compound, space group, system, method, remark, result, expt.
Co1 Mn1 Ni2 Pd2, P2/m, -1.5% uniaxial strain along [010], HSE06, doubtful: the cell isn't fully relaxed, volume 13.6 Å³/atom, -
zinc cyanamide (ZnCN₂), R3̄m, -, HSE06+BSE, -, binding energy of the lowest direct exciton 0.451 eV; refractive index at 589 nm with excitons 2.225, -
Ga2AsSb, Aem2, -, SevenNet-0 (machine-learned potential), -, energy of formation -0.23 eV/atom, -
Al2 B2 In1 P1 Sb4, Imm2, -, MACE-MPA-0 (machine-learned potential), -, shear modulus (Hill average) 28.30 GPa; Young's modulus (Hill average) 74.71 GPa; Poisson's ratio (Hill average) 0.320; Vickers hardness (empirical estimate) 4.273 GPa; longitudinal speed of sound in a polycrystal 4.671 km/s; transverse speed of sound in a polycrystal 2.403 km/s, -
Mo2 Pt1 Se8 V1, P2/m, -, LDA, -, density of states within about 0.4 eV of the Fermi level 0.618 states/eV per atom; spin polarisation near the Fermi level 26.63 %; largest spin moment on one atom 1.278 μB, -
Ni1 Pt7, Fm3̄m, -, PBEsol, -, net moment 0.23 μB/atom, -
B1 indium monoselenide, -, at 1.5 GPa, PET-MAD-S 1.6 (machine-learned potential), -, shear modulus (Hill average) 22.81 GPa; Young's modulus (Hill average) 60.59 GPa; elastic constant C11 101.2 GPa; elastic constant C12 37.55 GPa; elastic constant C44 18.21 GPa; Poisson's ratio (Hill average) 0.328, -
Co5 Cr1 Cu2, I4/mmm, -, HSE06, doubtful: the cell isn't fully relaxed, density of states within about 0.2 eV of the Fermi level 0.309 states/eV per atom; spin polarisation near the Fermi level -4.68 %; largest spin moment on one atom 3.356 μB, -
Ag2CuAl5, Cmmm, -2.25% biaxial strain in the (010) plane, PBEsol, -, volume 15.1 Å³/atom, -
C2 Se1 Sn1 Ta4, P6̄m2, -1.5% uniaxial strain along [1-100], PET-MAD-S 1.6 (machine-learned potential), -, "energy relative to the unstrained cell 1.470 meV/atom; uniaxial stress, positive in tension -2.278 GPa", -
Ti₂AlC MAX phase, -, "+4.5% biaxial strain in the (10-10) plane, other dimensions held", PBEsol, -, "density of states within about 0.2 eV of the Fermi level 0.351 states/eV per atom; energy relative to the unstrained cell 56.00 meV/atom; mean in-plane stress, positive in tension 13.11 GPa", -
chromium disilicide (CrSi₂), Fddd, -, PBE0-1/3, -, onset of strong absorption (10 per μm) 2.450 eV; reflectance at 589 nm 44.66 %; refractive index at 589 nm 5.029; extinction coefficient at 589 nm 0.011; refractive index at 193 nm 4.481; extinction coefficient at 193 nm 2.778, "CrSi2 (P6222): refractive index = 5.3 (film, optical constants measured by Bost and Mahan)"
SnSi5, C222, -, GFN1-xTB (tight binding), without LO-TO splitting, top optical phonon 469 cm-1, -
Al1 Sb1 Si1, P3m1, -3% biaxial strain in the (11-20) plane, r2SCAN, -, volume 25.3 Å³/atom, -
perovskite thallium manganese fluoride, -, -1% uniaxial strain along [001], HSE06, -, theoretical band gap 4.24 eV, -
D022 Pd₃In, -, -3% uniaxial strain along [100], PET-OMat-S (machine-learned potential), -, "energy relative to the unstrained cell 3.821 meV/atom; uniaxial stress, positive in tension -2.466 GPa", -